First-principles data

r2SCAN gives Ti5Al2C3 MAX phase a volume of 13 Å³ per atom.
r2SCAN+rVV10 predicts that Li2HgBi [Fm-3m] has a plasma frequency along a of 6.67 eV, a plasma frequency along b of 6.67 eV, a plasma frequency along c of 6.67 eV and a highest plasma frequency of any direction of 6.67 eV.
r2SCAN predicts that the (112) surface of Co5Ir2 [C2/m] has a work function of 5.2 eV.
r2SCAN, harmonic gives Y3InO6 [R-3] a top of the phonon spectrum by r2SCAN of 635 cm⁻¹, a lowest phonon among the waves that double the cell (negative if imaginary) by r2SCAN of 71 cm⁻¹, a ratio of the lowest phonon gap's upper edge to its lower (1 if there is no gap) by r2SCAN of 1.02 and a harmonic heat capacity per volume at 298 K by r2SCAN of 2.307 MJ/(m³·K).
HSE06 gives wurtzite-derived Mg2SbN3 a computed least direct gap of 2.73 eV.
r2SCAN+rVV10 gives Ag2ZnIn2S5 [C2221] a formation energy of -0.6 eV per atom.
r2SCAN gives ZnNb3Se6 [P6322] a magnetic moment of 0.0 μB per atom.
PBEsol gives Ba8In2Ga [P-1] a density of 5.09 g/cm³, an energy above competing phases of 20 meV/atom and a states at Fermi level of 0.76 per eV per atom.
r2SCAN predicts that BaSn2P2 [R-3m] has a formation energy of -0.6 eV per atom.
r2SCAN, harmonic gives CuHgTeI [Pna21] (element: Cu) a root-mean-square displacement of Cu along one axis at 298 K by r2SCAN of 0.1654 Å.
r2SCAN predicts that the (0001) surface of InV2Cl6 [P-31m] has a surface energy of 0.1 J/m².
strained cells' stresses (r2SCAN) gives hexagonal GaN a longitudinal modulus, as AMSET was given it of 349 GPa.
r2SCAN gives Zr4TcZn3 [P4/mmm] a magnetic moment of 0.0 μB per atom.
r2SCAN gives Sr2AlSbO6 [Fm-3m] a bulk modulus of 177 GPa.
r2SCAN+U predicts that NiSO4 [Cmcm] (species: H2O) has an energy given off on taking up H2O of 1.01 eV per molecule and a mass that the first step takes up as H2O of 11.6 %.
r2SCAN+rVV10 predicts that SrZn2As2 [P-3m1] has a density of 5.54 g/cm³, an energy above competing phases of -91 meV/atom and a cohesive energy of 3.10 eV/atom.
r2SCAN predicts that CaNb2O(P4O13)(P2O7) [C2/m] has a volume of 14 Å³ per atom. Measurements on CaNb2O(P4O13)(P2O7) (C2/m) find a volume of 14.41 Å³/atom (diffraction).
DD-r2SCANH with spin-orbit coupling predicts that Cu2ZnSiTeS3 [Cm] has an excess of the least direct gap over the band gap by DD-r2SCANH of 0.03 eV.
r2SCAN gives the (100) surface of Rb2LaNb2O7 [Cmcm] a surface energy of 0.1 J/m².
r2SCAN gives Pd2Al13 [P-1] a density of 4.02 g/cm³, an energy above competing phases of 56 meV/atom, a cohesive energy of 3.87 eV/atom and a states at Fermi level of 0.33 per eV per atom.
r2SCAN predicts that Y2ZrO5 [C2/c] has a volume of 14 Å³ per atom.
ensemble Monte Carlo (on r2SCAN's valleys corrected by HSE06) gives ZnIn2Se4 [I-4] a mean velocity of electrons over their first 50 nm at 100 kV/cm of 3.16 10⁷ cm/s and a drift velocity of electrons at 100 kV/cm of 0.79 10⁷ cm/s.
r2SCAN gives HfNiSi [Pnma] a volume of 14 Å³ per atom.
r2SCAN+rVV10 gives Cu2HgSiTe2S2 [C2] a computed band gap of 0.4 eV.